Computed values

| Formula | Symmetry | Case | Method | Remark | Result | observed |
|---|---|---|---|---|---|---|
| Na2CrFeF6 | C2/m | - | DFT-PBE | - | magnetic moment 0.75 μB per atom | - |
| Mg4ZrSnO8 | P2/m | +3% (001) biaxial strain | rev-vdW-DF2 | - | hole mass (harmonic mean over directions) 1.395 m_e | - |
| Co | Im-3m | - | DFT-r2SCAN | - | density of states within about 0.2 eV of the Fermi level 0.950 states/eV per atom; mean Fermi velocity 4.955 10⁵ m/s; spin polarisation near the Fermi level -71.77 %; largest spin moment on one atom 1.982 μB | Co (Im-3m): ordered moment 1.7 μB (film, for Co) |
| GaAl2PAs2 | P3m1 | - | DFT-HSE06 | - | theoretical smallest direct gap 2.153 eV | - |
| V4In2O9 | C2/m | - | PBE+U | - | lattice constant a 18.61 Å; lattice constant b 3.865 Å; lattice constant c 12.00 Å; β of the conventional cell 105.9 ° | - |
| CuCd3Zn2O6 | P3m1 | - | MACE-MPA-0 (machine-learned potential) | - | elastic constant C44 13.69 GPa | - |
| V4HCl | P-1 | - | revPBE | - | formation energy 0.10 eV per atom | - |
| MnCo3 | Cmmm | - | DFT-PBE | - | magnetic moment 1.90 μB per atom | Co0.75Mn0.25 (alloy, Fm-3m): saturation moment per atom 0.5 μB (magnetisation) |
| La2AlTaO7 | Cmmm | - | MACE-MPA-0 (machine-learned potential) | - | lowest optical phonon at the zone centre (negative if imaginary) -331.3 cm⁻¹ | - |
| ZrTi3Si4 | Pm | - | DFT-r2SCAN | - | density of states within about 0.2 eV of the Fermi level 0.283 states/eV per atom | - |
| YAgGe | P-62m | uniaxial [11-20] strain of -2% | DFT-PBEsol | doubtful: the k-mesh, or the interpolation on it, may be too coarse | density of states within about 0.2 eV of the Fermi level 0.142 states/eV per atom | - |
| Ga4InN5 | R-3m | - | PBE+D3 | doubtful | hole mass (harmonic mean over directions) 0.620 m_e | - |